With PBE0, we obtain for neutral V_Ta in Ta₂ZnN₄ (Fd-3m) (28-atom supercell) (remark: doubtful: the moment doesn't fit the electron count, so bands are partly filled on this k-mesh) a theoretical widest band gap in the vicinity of the Fermi level of 0.217 eV, a theoretical energy gap between occupied and unoccupied states of 0.000 eV, a net spin magnetisation per cell of 2.25 μ_B and a maximum local spin moment of 0.487 μ_B.
With HSE06, we obtain for beta-InSe a theoretical widest band gap in the vicinity of the Fermi level of 1.261 eV and a theoretical energy gap between occupied and unoccupied states of 1.261 eV. When it is measured, the band gap is 1.34 eV (12 K, photoluminescence).
With r²SCAN+SOC, we obtain for Na_Sr in Ca₃SrBa₄ (P4/mmm) (1 out of 4) a substitution energy of -0.01 eV.
With HSE03, we obtain for the ZnLiRbO₂(100) surface (C2/m) (film thickness 14.3 Å) an electron affinity of 0.98 eV.
With PBEsol, we obtain for the NiCoSi₂(010) surface (Pmc2₁) (film thickness 11.5 Å) a work function φ of 4.25 eV.
With r²SCAN, we obtain for F_C (site 3 of 3) in Cr₃Ta₄C₇ (R3) (14.3% F doping) a cell length a of 8.195 angstrom, a unit-cell edge length c of 7.746 angstrom, an average distance from the impurity site to the 6 nearest atoms of 2.427 angstrom and a volume change per atom of 2.664 %.
Calculations on the Cu₅Ni(11-20) surface (P-3m1) (film thickness 5.0 Å) with HSE06 (remark: doubtful) yield a work function φ of 4.24 eV.
With MS2, we obtain for AgScSrTe₃ (P2₁/m) an effective mass of electrons of 0.47 m_e.
With GAM, we obtain for the Cu₃Ag₂(101) surface (P4/nmm) (film thickness 11.3 Å) (remark: doubtful: it includes the strain energy of another functional's geometry) a surface energy of 1.05 J m-2.
With r²SCAN-L, we obtain for Al₃Fe₂Si (Fd-3m) a formation energy from the elements of -0.33 eV atom⁻¹.
With SCAN0, we obtain for Ni₂AsPO₈ (Imm2) (remark: doubtful: it includes the strain energy of another functional's geometry) a mixing energy relative to NiAsO₄ and NiPO₄ in the I41md structure of 5.390 meV per atom.
With HSE06, we obtain for Ga_Au in AlAu (Pnma) (12.5% Ga doping) (remark: doubtful: the cells may differ in a second way, such as a distortion that only some of them made, so their differences needn't come from the stated change) a density of states within about 0.4 eV of the Fermi energy of 0.199 states/eV per atom.
Calculations on Ba substituting for Cs (site 2 of 2) in Cs3H2F (Immm) (1 in 27) with r²SCAN (remark: doubtful) yield a substitution energy of 0.14 eV.
Calculations on neutral V_Ga (site 2 of 6) in Al₂Ga₆N₅P₃ (Pm) (32-atom supercell) with MS1 (remark: doubtful: the moment doesn't fit the electron count, so bands are partly filled on this k-mesh) yield a theoretical widest band gap in the vicinity of the Fermi level of 0.298 eV and a theoretical energy gap between occupied and unoccupied states of 0.000 eV.
Calculations on Te_At in YLiFr₂At₆ (I4/mmm) (1 out of 18) with HSE06 yield a theoretical widest band gap in the vicinity of the Fermi level of 2.071 eV, a theoretical energy gap between occupied and unoccupied states of 0.823 eV, a net spin magnetisation per cell of 1 μ_B and a maximum local spin moment of 0.501 μ_B.
Calculations on the Hg₄CdSe₃Te₂(100) surface (Imm2) (film thickness 6.7 Å) with LDA yield a theoretical lowest direct bandgap of 0.708 eV.
Calculations on a thin (110)-oriented layer of MoVTa₄ (film thickness ~9 Å) with PBEsol yield a theoretical bandgap of 0.00 eV.
Calculations on CrPdAu2 (P4/mmm) with vdW-DF2 yield a density of states within about 0.4 eV of the Fermi energy of 0.679 states/eV per atom, a near-E_F spin polarization of 77.13 % and a maximum local spin moment of 3.556 μ_B.
With PET-MAD-S 1.6 (machine-learned potential), we obtain for Zr4AuAg (P4/mmm) a cell volume per atom of 21.3 Å³/atom.
Calculations on Nb substituting for Zr in ZrPdSi (Pnma) (1 in 8) with mBEEF (remark: doubtful: it includes the strain energy of another functional's geometry) yield a substitution energy of 1.14 eV.
With PBEsol, we obtain for the Ni₂Pt₄CoFe(100) surface (I4/mmm) (film thickness 5.7 Å) a theoretical bandgap of 0.00 eV.
With HSE06, we obtain for neutral Te_Ga (next to 1 In, 1 Se and 2 Te) in a sheet of Ga₂In₆TeSe₇ (32-atom supercell) an ionisation energy of 5.90 eV.
With r²SCAN, we obtain for the TaHfN₂(10-10) surface (P-3m1) (film thickness 5.2 Å) a work function φ of 4.26 eV.
Calculations on smirnite (Bi₂TeO₅) with DD-r²SCANH yield a theoretical widest band gap in the vicinity of the Fermi level of 3.756 eV and a theoretical energy gap between occupied and unoccupied states of 3.756 eV. When it is measured, the band gap is 3.21 eV.